Hf2(PO4)2(SO4) (Cc) by HSE06 => calculated least direct gap 6.95 eV, calculated band gap with spin-orbit coupling 6.84 eV, calculated least direct gap with spin-orbit coupling 6.90 eV
Rb3ScNp2Te6 (C2/m) by HSE06 => calculated least direct gap 1.83 eV
Y3RuO7 (C2221) by HSE06 => calculated least direct gap 2.45 eV
CdFe2I2Br6 (P-3) by HSE06 => calculated least direct gap 2.00 eV, calculated band gap with spin-orbit coupling 1.93 eV
Ba2CaCr2O6 (I4/mmm) by HSE06 => calculated least direct gap 2.12 eV
Sr2GdIrO6 (C2/m) by HSE06 => calculated least direct gap 0.95 eV
CuNiGe2O6 (C2/c) by r2SCAN+U => calculated least direct gap 1.17 eV
UBr2Cl2 (C2/m) by r2SCAN+rVV10 => calculated least direct gap 0.95 eV, calculated band gap with spin-orbit coupling 0.78 eV
CuAu-ordered GaAlAs2 by HSE06 => calculated least direct gap 1.91 eV, calculated band gap with spin-orbit coupling 1.73 eV, calculated least direct gap with spin-orbit coupling 1.80 eV
Li4HP5O15 (P-1) by HSE06 => calculated least direct gap 8.02 eV, calculated band gap with spin-orbit coupling 7.97 eV
BaFe2Nb2O9 (Fmm2) by HSE06 => calculated least direct gap 2.63 eV
TlNbOBr4 (C2) by HSE06 => calculated least direct gap 2.10 eV, calculated band gap with spin-orbit coupling 1.72 eV, calculated least direct gap with spin-orbit coupling 2.05 eV
WO2Cl2 (Pmc21) by HSE06 => calculated least direct gap 3.27 eV, calculated band gap with spin-orbit coupling 3.15 eV, calculated least direct gap with spin-orbit coupling 3.19 eV [measured: WO2Cl2 (Cc): band gap = 2.8 eV (UV-vis diffuse reflectance)]
C30H18N6 (P-1) by HSE06 => calculated least direct gap 2.85 eV, calculated band gap with spin-orbit coupling 2.85 eV
LaAuO (R-3m) by HSE06 => calculated least direct gap 1.74 eV, calculated band gap with spin-orbit coupling 0.90 eV, calculated least direct gap with spin-orbit coupling 1.68 eV
Li2NiO2 (P-3m1) by HSE06 => calculated least direct gap 5.34 eV